Simulation summary

[rev-vdW-DF2] MnFeSe2 (space group #115): net moment = 0.74 μB per atom
[DFT (PBEsol)] alpha-PbO2-type MgH2, neutral H monovacancy, 24-atom supercell, H-rich conditions (remark: doubtful: it includes the strain energy of another functional's geometry): defect formation energy = 1.57 eV
[DFT (PBEsol)] ZrP2 (space group #62): lattice constant a = 6.419 Å, lattice constant b = 3.476 Å, lattice constant c = 8.724 Å, density = 5.227 g/cm³, mean distance to the nearest neighbour = 2.579 Å, shortest distance between two atoms = 2.363 Å [observed: a = 6.493, b = 3.512, c = 8.743 Å (distorted PbCl2 type, orthorhombic, Pnma setting, powder XRD, on the paper's own axes), density 5.098 g/cm³ (X-ray)]
[DFT (r2SCAN)] SnGe3Si8 (space group #1): calculated widest gap near the Fermi level = 0.347 eV, calculated gap between filled and empty levels = 0.347 eV
[DFT (r2SCAN)] SnSi7C4Ge4 (space group #156): density of states within about 0.4 eV of the Fermi level = 0.112 states/eV per atom
[DFT-LDA] Pb4SnSe5 (110) surface (space group #139), 12.1 Å slab: electron affinity = 3.93 eV
[DFT (r2SCAN)] Fe2Co2PtNi (space group Amm2), (010) surface, 5.5 Å film: net moment = 1.85 μB per atom
[DFT (r2SCAN)] W3MoSi8 (010) surface (space group #71), 3.9 Å slab: work function = 4.56 eV
[DFT-LDA] α-cristobalite SiO2 (space group #92), F incorporated on the O sublattice, doped with 12.5% fluorine: lattice constant c = 7.486 Å, mean distance from the doped site to its 2 nearest neighbours = 2.092 Å, change in volume per atom = 4.718 %
[HSEsol] GeSi2 (space group P-3m1): calculated widest gap near the Fermi level = 0.932 eV, calculated gap between filled and empty levels = 0.932 eV
[revTPSS] tetragonal CsAuBr3 (100) surface, 11.9 Å slab: electron affinity = 5.23 eV
[optB88-vdW] In4Sn3Pb (space group #121) (remark: doubtful: it includes the strain energy of another functional's geometry): energy of mixing from InSn and InPb in the I-4m2 structure = -2.333 meV/atom
[PBE+D3(BJ)] beta-InSe, neutral In on the Se site, 32-atom supercell, In-rich conditions: defect formation energy = 1.64 eV
[hybrid DFT (HSE06)] CaFe2Si4O12 (space group #5) (remark: not the ground state): calculated widest gap near the Fermi level = 3.900 eV, calculated gap between filled and empty levels = 3.900 eV, largest spin moment on one atom = 4.092 μB
[LAK] Bi3SbSe2Te4, free-standing 2D crystal (remark: doubtful): ionization potential = 5.25 eV
[HSE06@PBE] GeSiO4 (space group Pmn21): calculated widest gap near the Fermi level = 4.894 eV, calculated gap between filled and empty levels = 4.894 eV
[DFT (PBE)] corundum-type In2O3 (0001) surface (space group #167), 9.6 Å slab (remark: doubtful: it includes the strain energy of another functional's geometry): surface energy = 1.17 J/m²
[SevenNet-0 (machine-learned potential)] Sn4S3O, sheet (remark: doubtful: the cell and its end members may not have kept one structure): energy of mixing from SnO and SnS as such sheets = 44.58 meV/atom
[WC] WMoS3Se, free-standing 2D crystal (remark: doubtful): ionization potential = 5.90 eV
[PBE+D3] Al, film, in (111) orientation,, approx. thickness 12 Å, Sb instead of the outermost Al (remark: doubtful: the k-mesh, or the interpolation on it, may be too coarse): density of states within about 0.2 eV of the Fermi level = 0.412 states/eV per atom
[MACE-MPA-0 (machine-learned potential)] B2 ScAg (space group Pm-3m), Au substituting for Ag, 1 in 16: substitution energy = -1.10 eV
[HSE06@PBE] Mg2SiO4 (space group Fd-3m): calculated widest gap near the Fermi level = 6.957 eV, calculated gap between filled and empty levels = 6.957 eV [observed: Mg2SiO4 (forsterite, Pnma): band gap 8.8 eV (298 K, approximate value)]
[GFN1-xTB (tight binding)] Mo2SSe3 (space group P3m1), In substituting for Mo (next to 6 Se), under -0.75% of biaxial strain in the (0001) plane, 25% In (remark: doubtful: it relaxed to a cell whose proportions differ from the given one's by over 8%): calculated widest gap near the Fermi level = 0.499 eV, calculated gap between filled and empty levels = 0.000 eV
[DFT (PBE)] FeNiO2 (space group #123): largest spin moment on one atom = 3.750 μB, energy of mixing from FeO and NiO in the Fm-3m structure = 2.364 meV/atom
[DFT (PBEsol)] chalcopyrite CuTlSe2 (110) surface, 8.3 Å slab: ionization potential = 4.93 eV
[DFT (PBEsol)] TiNbGe4 (space group #22): lattice constant a = 4.984 Å, lattice constant b = 8.575 Å, lattice constant c = 8.805 Å, density = 7.613 g/cm³, mean distance to the nearest neighbour = 2.622 Å, shortest distance between two atoms = 2.615 Å
[DFT (PBEsol)] Cu2ZrP2 (0001) surface (space group #164), 6.1 Å slab: surface energy = 0.82 J/m²
[DFT (PBEsol)] MgCu (space group #99): lattice constant a = 3.090 Å, lattice constant c = 9.775 Å
[MACE-MPA-0+D3(BJ) (machine-learned potential)] Hf3Zr3N6SO2 (space group #8): volume = 12.6 Å³ per atom
[DFT (r2SCAN)] Mg3Zn2CdO6 (10-10) surface (space group #157), 10.0 Å slab: mean distance to the nearest neighbour = 1.944 Å, distance between the film's outermost nuclei = 8.733 Å, shortest distance between two atoms = 1.856 Å
[MACE-MPA-0 (machine-learned potential)] PbSnSSe (space group #160): elastic constant C44 = 27.68 GPa, Poisson's ratio (Hill average) = 0.313, longitudinal speed of sound in a polycrystal = 3.281 km/s, transverse speed of sound in a polycrystal = 1.713 km/s, elastic Debye temperature = 188.8 K
[DFT-LDA] Ta5Nb3C2N2 (space group #6) (remark: doubtful: it includes the strain energy of another functional's geometry): energy of mixing from Nb4CN and Ta4CN in the P21/m structure = -4.298 meV/atom